1. Ge3Bi2Te6 (space group R-3m): r2SCAN+rVV10 mean atomic volume 30 Å^3/atom [experimental value: Ge3Bi2Te6 (R3m): volume = 28.37 Å³/atom (diffraction)]
2. TaCo (space group Pm-3m), -2% biaxial strain in the (001) plane: DFT (PBEsol) (remark: not the ground state) mean atomic volume 14 Å^3/atom